## tetragonal NaZrNbSi2As2 in I4mm, #107, NSP calculation
DFT (r2SCAN) results
volume: 19.2 Å³/atom

## tetragonal CuAl3PN5 in I-42m, #121
r2SCAN+rVV10 results
volume: 10.0 Å³/atom

## Zn8Al8BiAs7S8 in Cm
r2SCANh results
volume: 21.7 Å³/atom

## rhombohedral YGaSe2 in R-3m, #166
r2SCAN+D4 results
volume: 27.1 Å³/atom

## monoclinic Mg11As4Se5 in C2/m, #12
DFT (r2SCAN) results
volume: 25.1 Å³/atom

## orthorhombic Ta4GaC2 in Cmcm, #63
DFT (r2SCAN) results
volume: 13.7 Å³/atom

## A15 Mo3Al in Pm-3n
DFT (PBEsol) results
volume: 14.9 Å³/atom

## tetragonal Bi4Ti3O12
DFT (r2SCAN) results
volume: 12.5 Å³/atom
measured: Bi4Ti3O12 (Fmmm): volume 12.97 Å³/atom (diffraction)

## tetragonal CsHf2Ti4GaSi9Te2 in P-4m2, #115
r2SCAN+rVV10 results
volume: 17.9 Å³/atom

## Cs12Ag5BiCuTa5Te24 in F222
r2SCAN+rVV10 results
volume: 40.0 Å³/atom

## Al2Se3 in Cc
r2SCAN+rVV10 results
volume: 24.8 Å³/atom
measured: volume 24.63 Å³/atom (diffraction)

## rhombohedral BiAs in R3m, #160
r2SCAN+rVV10 results
volume: 27.9 Å³/atom